We ran DFT (r2SCAN) on cubic MoO$_3$ (on the lattice of ReO3) and found that its calculated smallest direct gap is 1.328 eV. As measured, MoO3 (orthorhombic alpha-MoO3, Pnma) has a smallest direct gap of 3.2 eV (nanostructure, diffuse reflectance spectroscopy).
When Al4Te2SeS [P3m1] (+3% biaxial strain in the (0001) plane) is calculated with PBE+D3, the calculated smallest direct gap is 0.916 eV.
We ran GLLB-SC on ordered GaSe$_{0.25}$S$_{0.75}$ [P3m1] (+1.5% biaxial strain in the (0001) plane, other dimensions held) and found that its calculated smallest direct gap is 1.949 eV.
When LuScSi$_2$S$_7$ [C2] (at 8 GPa) is calculated with r²SCANh, the calculated smallest direct gap is 2.806 eV.
We ran hybrid DFT (HSE06) on TiSn$_2$S$_6$ [P-3m1] and found that its calculated smallest direct gap is 1.406 eV.
We ran DFT (LDA) on ordered In$_{0.5}$Al$_{0.5}$N [Pna2$_1$] (+1% uniaxial strain along [010]) and found that its calculated smallest direct gap is 1.712 eV. Measurements on In0.5Al0.5N (alloy, wurtzite, P63mc) find an optical gap of 2.56 eV (film, sputtered on sapphire, degenerate n-type 10^20-10^21 cm-3, Burstein-Moss shifted).
When ZrTiO4 [I-4m2] is calculated with HSEsol, the calculated smallest direct gap is 4.038 eV. Experimentally, ZrTiO4 (alloy, Pbcn) has a band gap of 3.65 eV (diffuse reflectance at room temperature).
We ran DFT-PBEsol on ZnS [P6$_3$mc] (+0.8% biaxial strain in the (0001) plane) and found that its calculated smallest direct gap is 2.011 eV. Experiment gives unstrained ZnS (sphalerite, F-43m) a band gap of 3.6 eV (at Γ).
We ran HSE06@PBE on InGaS$_3$ [C2/m] (+1% biaxial strain in the (001) plane, other dimensions held) and found that its calculated smallest direct gap is 1.650 eV. When unstrained InGaS3 (P61) is measured, the band gap is 2.73 eV (imaging spectroscopic ellipsometry).
We ran HSEsol on Pb$_2$SnSe$_3$ [P-3m1] and found that its calculated smallest direct gap is 0.409 eV. Experiment gives Pb2SnSe3 (alloy, Fm-3m) a band gap of 0.1 eV (film, doped, 2 K, infrared Landau-level magneto-spectroscopy).
We ran HSE06@PBE on HfZrO4 [Pc] and found that its calculated smallest direct gap is 6.208 eV.
We ran HSE06@PBE on Ga$_2$Al$_5$As$_7$ [C2] (C2 order with 48% unlike pairs) and found that its calculated smallest direct gap is 2.249 eV.
When CdSe [Fm-3m] is calculated with DFT (r2SCAN) (remark: doubtful: the gap is so narrow that the bands may be crossed or inverted), the calculated smallest direct gap is 1.531 eV. As measured, CdSe (hexagonal, P63mc) has a band gap of 1.7 eV.
When K$_3$RbSeO$_4$ [R3m] is calculated with HSE06+D3(BJ), the calculated smallest direct gap is 2.825 eV.
We ran HSE03 on CuNbO$_3$ [R-3] and found that its calculated smallest direct gap is 2.214 eV. Experiment gives CuNbO3 (C2/m) a smallest direct gap of 2.09 eV (powder, diffuse reflectance).
When Si$_2$GeN$_4$ [P2$_1$/m] (+2.4% biaxial strain in the (100) plane) is calculated with DFT (LDA), the calculated smallest direct gap is 3.578 eV.
We ran AM05 on SrScCuS$_3$ [Cmcm] and found that its calculated smallest direct gap is 1.096 eV.
We ran HSE06@PBE on ordered Ga$_{0.375}$Al$_{0.625}$N [Cm] (-1.5% biaxial strain in the (001) plane) and found that its calculated smallest direct gap is 4.723 eV.
When In$_3$GaTe$_2$Se$_2$ [P3m1] (-4.5% uniaxial strain along [1-100]) is calculated with HSE03, the calculated smallest direct gap is 0.927 eV.
We ran DFT-PBEsol on Sr$_2$HfSnO$_6$ [Fm-3m] and found that its calculated smallest direct gap is 4.018 eV.
When HfGeO$_4$ [P2$_1$2$_1$2] is calculated with DFT-PBE, the calculated smallest direct gap is 3.131 eV.
We ran HSE06@PBE on K$_2$NaCl$_3$ [P-3m1] (+2.4% biaxial strain in the (0001) plane, other dimensions held) and found that its calculated smallest direct gap is 6.066 eV.
When Pb$_2$ZrTiO$_6$ [Pmm2] is calculated with DFT-PBE, the calculated smallest direct gap is 2.346 eV.
We ran DFT (LDA) on a two-dimensional crystal of SnS$_2$ and found that its calculated smallest direct gap is 1.759 eV.
When a sheet of MoS2 (-1% uniaxial strain along a shortest lattice vector) is calculated with hybrid DFT (HSE06), the calculated smallest direct gap is 2.201 eV.
We ran HSE06@PBE on Ag$_2$SnBr$_6$ [Fm-3m] (on the lattice of K2SnBr6) and found that its calculated smallest direct gap is 2.151 eV.
When body-centered tetragonal ZnO (-0.75% uniaxial strain along [100]) is calculated with HSE06@PBE, the calculated smallest direct gap is 2.596 eV. As measured, unstrained ZnO (wurtzite, P63mc) has a band gap of 3.44 eV (direct, low temperature).
We ran HSE06@PBE on ordered AlP$_{0.5}$As$_{0.5}$ [Cm] (-1.6% biaxial strain in the (001) plane) and found that its calculated smallest direct gap is 2.501 eV.
We ran rev-vdW-DF2 on Zn$_3$CS [R32] and found that its calculated smallest direct gap is 1.423 eV.
We ran GLLB-SC on InAlS$_3$ [R3c] and found that its calculated smallest direct gap is 3.404 eV.
When ordered Sn$_{0.25}$Si$_{0.75}$O$_2$ [C2/m] is calculated with hybrid DFT (HSE06), the calculated smallest direct gap is 5.315 eV.
We ran GFN1-xTB (tight binding) on W2Mo2S7Se [P3m1] (remark: doubtful: it relaxed to a cell whose proportions differ from the given one's by over 8%) and found that its calculated smallest direct gap is 0.706 eV.